* Al3SSe2, atomically thin sheet: PBE calculated band gap 2.01 eV
* HfWN2 (P-6): WC calculated band gap 0.00 eV
* WMoS2Se2 (P-6m2): GW (G0W0@PBE) (remark: doubtful) calculated band gap 1.24 eV; vs experiment: WMoS2Se2 (alloy, P63/mmc): optical gap 1.74 eV (nanostructure, UV-Vis absorbance)
* trigonal ordered MgS0.5Se0.5 (P3m1): PBE calculated band gap 2.72 eV
* monoclinic AlGaHfMoO8 (Cm), -2.4% biaxial strain in the (010) plane: PBEsol calculated band gap 1.72 eV
* Janus SnSSe (P3m1): r2SCAN+D3(BJ) calculated band gap 1.25 eV; vs experiment: SnSSe (alloy, P-3m1): band gap 1.59 eV (nanostructure, diffuse reflectance)
* zinc-blende boron nitride, at 3 GPa: HSE06@PBE calculated band gap 5.88 eV; vs experiment: BN (zincblende, F-43m) at ambient pressure: band gap 6.4 eV (300 K)
* monoclinic Hg4Se3Sn2Te3 (Cm): PBE calculated band gap 0.00 eV
* orthorhombic ordered Ge0.8Si0.2 (Imma): PBEsol calculated band gap 0.32 eV; vs experiment: Ge0.8Si0.2 (alloy, Fd-3m): band gap 0.86 eV (single crystal)
* rhombohedral Al2O6SrTi (R32): HSE06 calculated band gap 3.11 eV
* AlB3N4 (Pmm2): r2SCAN calculated band gap 3.04 eV
* AgNbWO6 (R3): PBE calculated band gap 1.97 eV
* rock-salt zinc sulphide (Fm-3m): PBE calculated band gap 0.00 eV; vs experiment: ZnS (sphalerite, F-43m): band gap 3.6 eV (at Γ)
* monoclinic ordered Sn0.75Ge0.25O (Cm): rev-vdW-DF2 calculated band gap 1.37 eV
* trigonal Hf2Mo3N6W (P3m1), -1.6% uniaxial strain along [0001]: PBEsol calculated band gap 0.00 eV
* orthorhombic Ag2BaSe4Ti (I222): HSE06 calculated band gap 0.80 eV
* cubic K3O12W4 (Im-3m), at 12 GPa: PBEsol calculated band gap 0.00 eV
* rhombohedral CCrNTi (R3m): PBE (remark: not the ground state) calculated band gap 0.00 eV
* monoclinic GeO6Si2 (C2), +3% uniaxial strain along [100]: HSE06@PBE calculated band gap 6.39 eV
* marcasite iron ditelluride: r2SCAN calculated band gap 0.40 eV; vs experiment: band gap 0.35 eV (electrical transport)
* hexagonal AsBGaN (P-6m2), at 0.5 GPa: HSE06+D3(BJ) calculated band gap 0.36 eV
* trigonal GdLaO3 (P3m1): LDA calculated band gap 3.12 eV
* hexagonal GaIn2O6Sc (P-6m2): r2SCAN calculated band gap 2.51 eV
* monoclinic ordered Ge1.5Si1.5N4 (C2), -2.4% uniaxial strain along [001]: LDA calculated band gap 3.11 eV
* α-germanium monotelluride (R3m): PBEsol calculated band gap 0.37 eV; vs experiment: optical gap 0.8 eV (crystalline, approximate absorption edge, probably Burstein-shifted above the true gap)
* rhombohedral AlAsInP (R3m): PBE0 calculated band gap 2.22 eV
* elpasolite cesium silver indium chloride: RPBE calculated band gap 1.01 eV
* orthorhombic titanium orthosilicate (Cmmm): GW (G0W0@PBE) calculated band gap 2.87 eV
* orthorhombic CdO3Zn2 (Cmc21), +3% biaxial strain in the (001) plane, other dimensions held: HSE06@PBE calculated band gap 1.75 eV
* monoclinic Mo2NbSe4 (C2/m): PBEsol calculated band gap 0.00 eV
* RuIrGeSi (P4mm): PBE calculated band gap 0.00 eV
* monoclinic ordered Sn0.25Si0.75O2 (C2/m), at 3 GPa: WC calculated band gap 3.03 eV